Simulation summary

Compound & Space group & Case & Functional & Remark & Result & observed \\
\hline
SrAg$_2$Ga & R$\bar{3}$m & [1$\bar{1}$00] axis strained uniaxially by -1.6% & DFT (PBEsol) & - & density of states within about 0.2 eV of the Fermi level 0.497 states/eV per atom; mean Fermi velocity 6.782 10⁵ m/s; energy relative to the unstrained cell 1.870 meV/atom; uniaxial stress, positive in tension -1.419 GPa & - \\
CoCuCrS$_4$ & P222 & - & r2SCAN meta-GGA & doubtful & calculated band gap 0.00 eV & - \\
V8NiPd & Cmmm & - & PBEsol+DMFT & - & largest lasting moment of a d shell in the paramagnet 0.444 μB; largest instantaneous moment of a d shell 1.994 μB; mass enhancement of the quasiparticles 1.390 & - \\
HfZrPtS$_6$ & Cm & at the lattice parameters of HfZrPtSe$_6$ & HSE06 hybrid DFT & - & calculated band gap 2.00 eV & - \\
Al$_3$NP$_2$ & P3m1 & - & r2SCAN meta-GGA & - & lowest optical phonon at the zone centre (negative if imaginary) 99.87 cm⁻¹ & - \\
BeCdSi$_2$As$_4$ & I$\bar{4}$ & -2.25% [001] uniaxial strain, lateral dimensions fixed & PET-OMAD-S (machine-learned potential) & - & lowest optical phonon at the zone centre (negative if imaginary) 68.29 cm⁻¹ & - \\
Mo3Rh5 & Amm2 & - & HSE06 hybrid DFT & - & energy of formation -0.26 eV/atom & - \\
ScNb$_2$Al & P4/mmm & - & PET-OMat-S (machine-learned potential) & - & shear modulus (Hill average) 28.25 GPa; Young's modulus (Hill average) 78.38 GPa; elastic constant C11 131.4 GPa; elastic constant C12 130.2 GPa; elastic constant C13 89.52 GPa; elastic constant C33 159.5 GPa & - \\
2H-SiC & P6$_3$mc & [0001] axis strained uniaxially by -1.5% & r2SCAN meta-GGA & - & energy relative to the unstrained cell 4.257 meV/atom; uniaxial stress, positive in tension -8.766 GPa & - \\
Pt5Sn & P-1 & - & r2SCAN meta-GGA & - & volume 16.0 Å³/atom & - \\
ZrNi2Hg3 & P6/mmm & - & r2SCAN meta-GGA & - & volume 18.3 Å³/atom & - \\
Nb2PtAu & P4/mmm & - & DFT (PBEsol) & - & elastic constant C44 145.5 GPa; Drude plasma energy (mean over directions) 6.049 eV; Drude plasma energy (in the basal plane) 6.445 eV; Drude plasma energy (along c) 5.167 eV; resistivity times mean free path, ρλ (mean over directions) 8.527 10⁻¹⁶ Ω m²; resistivity times mean free path, ρλ (in the basal plane) 7.469 10⁻¹⁶ Ω m² & - \\
rocksalt MgS & - & - & PET-OMAD-S (machine-learned potential) & - & volume 17.4 Å³/atom & volume = 17.61 Å³/atom (diffraction) \\
Ir5Ni & P4/mmm & +2% biaxial strain in the (110) plane, other dimensions held & HSE06 hybrid DFT & without LO-TO splitting & top optical phonon 238 cm-1 & - \\
Ba3InO & Pm-3m & - & LDA+U & - & density of states within about 0.2 eV of the Fermi level 0.902 states/eV per atom; shear modulus (Hill average) 18.60 GPa; Young's modulus (Hill average) 48.46 GPa; elastic constant C11 66.10 GPa; elastic constant C12 28.38 GPa; elastic constant C44 18.43 GPa & - \\
ordered CaBr$_{0.5}$Cl$_{3.5}$ & P1 & - & r2SCAN meta-GGA & - & static permittivity 11.3 & - \\
GaB$_2$N$_2$P & P3m1 & - & vdW-DF3-opt2 & - & density of states within about 0.4 eV of the Fermi level 0.108 states/eV per atom & - \\
RbLiZnSe$_2$ & I$\bar{4}$m2 & - & PBEsol+D3 & - & energy of formation -1.11 eV/atom & - \\
CrRh$_2$ & C2/m & - & DFT (PBEsol) & - & volume 12.9 Å³/atom & - \\
scheelite-type YVO$_4$ & - & - & DFT (PBEsol) & - & lowest optical phonon at the zone centre (negative if imaginary) 148.3 cm⁻¹; mean lattice thermal conductivity at 300 K 6.617 W/(m K); lattice thermal conductivity across the c axis at 300 K 6.993 W/(m K); lattice thermal conductivity along the c axis at 300 K 5.864 W/(m K); mean lattice thermal conductivity at 300 K with a single isotope of each element 6.619 W/(m K) & YVO4 (I41/amd): thermal conductivity = 12.1 W/(m K) (along c, 295 K, quasi-one-dimensional flash method), thermal conductivity = 8.9 W/(m K) (in the basal plane, 295 K, quasi-one-dimensional flash method) \\
BaCuSn & P4/nmm & - & HSE06 hybrid DFT & - & lowest optical phonon at the zone centre (negative if imaginary) 46.37 cm⁻¹ & - \\
Rb$_2$Ag$_2$ThO$_4$ & C2/m & - & HSE12 & - & transverse speed of sound in a polycrystal 1.744 km/s; elastic Debye temperature 215.3 K & - \\
WTi$_2$S$_2$Se$_4$ & Cm & - & HSE06+D3(BJ) & - & energy of formation -1.04 eV/atom & - \\
NiO & R$\bar{3}$m & [1$\bar{1}$00] axis strained uniaxially by -1% & HSE06 hybrid DFT & - & highest zone-centre vibration of the computed cell 558.1 cm⁻¹; largest spin moment on one atom 1.699 μB; energy relative to the unstrained cell 0.777 meV/atom; uniaxial stress, positive in tension -2.682 GPa & unstrained NiO (rhombohedral, R-3m): ordered moment = 2 μB (for Ni, neutron diffraction) \\
Sr$_2$GeO$_4$ & P2$_1$/m & - & RS-DDH & - & calculated smallest direct gap 6.739 eV & - \\
Sc$_2$AlN$_3$ & I4/mmm & at a pressure of 3 GPa & r2SCAN meta-GGA & - & lowest optical phonon at the zone centre (negative if imaginary) 76.27 cm⁻¹ & - \\
Ru$_3$Ni$_2$Al$_5$ & P2/m & - & BEEF-vdW & - & energy of formation -0.73 eV/atom & - \\
La2PdZnO6 & R-3 & - & r2SCAN meta-GGA & - & volume 12.4 Å³/atom & - \\
Sc$_2$RuNi & P4/mmm & - & PBEsol+DMFT & - & calculated band gap 0.00 eV & - \\
ordered Mg$_{0.25}$Hg$_{0.75}$O & Pmmm & - & MN12-L & - & density of states within about 0.2 eV of the Fermi level 0.225 states/eV per atom & - \\
CdZn2S3 & I-4m2 & - & r2SCAN meta-GGA & - & calculated smallest direct gap 2.129 eV & - \\
SrMg$_2$S$_3$ & P$\bar{3}$m1 & at the lattice parameters of CaMg$_2$S$_3$ & DD-PBE0 & - & calculated band gap 3.54 eV & - \\